First-principles data

## Ca3La3Al2GaSi3 [No. 5]
PBEsol results
atomic volume: 25.6 Å³ per atom

## CaAuSi2 [No. 194]
MACE-MPA-0 (machine-learned potential) results
atomic volume: 20.2 Å³ per atom

## CsCl-type LiPd [No. 221]
r2SCAN results
atomic volume: 13.0 Å³ per atom
experiment: volume = 13.19 Å³/atom (diffraction)

## corundum-type dititanium trioxide [No. 167]
r²SCAN+D3(BJ)-ATM results
atomic volume: 10.2 Å³ per atom
experiment: volume = 10.53 Å³/atom (diffraction)

## Cu2ZnSiS2Se2 [No. 5]
HSE06 results
atomic volume: 19.8 Å³ per atom

## CuSnF6 [No. 2]
r²SCAN+rVV10 results
atomic volume: 12.5 Å³ per atom
experiment: volume = 13.44 Å³/atom (diffraction)

## ordered Ta0.5Nb0.5As [No. 44]
r2SCAN results
atomic volume: 17.5 Å³ per atom

## Ta3Ti3CN2 [P3m1]
HSE06 results
atomic volume: 12.9 Å³ per atom

## MgGeN2 [I-42d]
PBEsol results
atomic volume: 11.8 Å³ per atom

## HfGe3O8 [P2/m]
GAM results
atomic volume: 10.6 Å³ per atom

## CSe2 [Cmce]
SCAN+rVV10 results
atomic volume: 28.3 Å³ per atom

## Co3NiGeSi3 [No. 146]
r²SCAN+rVV10 results
atomic volume: 10.9 Å³ per atom

## ordered Hf0.5Zr0.5O [No. 150]
OFR2 results
atomic volume: 12.4 Å³ per atom

## InGaAl4P6 [No. 156]
PET-MAD-S 1.6 (machine-learned potential) results
atomic volume: 21.3 Å³ per atom

## B2Al4N3As3 [No. 156]
r²SCAN+rVV10+SOC results
atomic volume: 13.7 Å³ per atom

## Ni4HgSb [C2/m]
SOGGA11 results
atomic volume: 14.9 Å³ per atom

## ordered Mg0.75Zn0.25O [No. 221], biaxially strained by +1% in the (001) plane
PBEsol results
atomic volume: 9.6 Å³ per atom

## Ti4RhPd [No. 123]
AM05 results
atomic volume: 15.2 Å³ per atom

## orthorhombic indium orthovanadate
r2SCAN results
atomic volume: 13.6 Å³ per atom
experiment: volume = 13.53 Å³/atom (diffraction)

## Y2ScInN4 [No. 65], under uniaxial strain of -3% in the [010] direction
rVV10 results
atomic volume: 13.7 Å³ per atom

## Ca3MgO4 [No. 65], under uniaxial strain of +0.8% in the [001] direction
r2SCAN results
atomic volume: 12.8 Å³ per atom

## wolframite-type scandium orthotantalate [No. 13]
PBEsol results
atomic volume: 11.6 Å³ per atom

## Ti4AlSn [No. 12]
HSE12s results
atomic volume: 17.2 Å³ per atom

## GaAlTeSSe [No. 1]
r²SCAN+D3(BJ) results
atomic volume: 25.9 Å³ per atom

## ditantalum pentoxide (Ta2O5) [No. 65]
r2SCAN results
atomic volume: 13.8 Å³ per atom
experiment: Ta2O5 (Pmmm): volume = 12.73 Å³/atom (diffraction)

## alpha-titanium, under uniaxial strain of +0.5% in the [11-20] direction
PBEsol results
atomic volume: 16.8 Å³ per atom
experiment: unstrained Ti (P63/mmc): volume = 17.64 Å³/atom (diffraction)

## VRu2Zn [No. 123], pressurized to 4 GPa
HSE06 results
atomic volume: 13.0 Å³ per atom

## Ba3SrAg4Se6 [No. 8], biaxially strained by -1% in the (100) plane
PBEsol results
atomic volume: 26.3 Å³ per atom

## BaCaIrAgN [Imma], -1% biaxial strain in the (001) plane
PBEsol results
atomic volume: 21.4 Å³ per atom

## NbV2Au3 [No. 123]
PBEsol results
atomic volume: 15.6 Å³ per atom

## K5AuO2Se [P4/mmm]
HSE03+SOC results
atomic volume: 28.6 Å³ per atom

## HfNi2P2 [No. 139]
HSEsol results
atomic volume: 12.4 Å³ per atom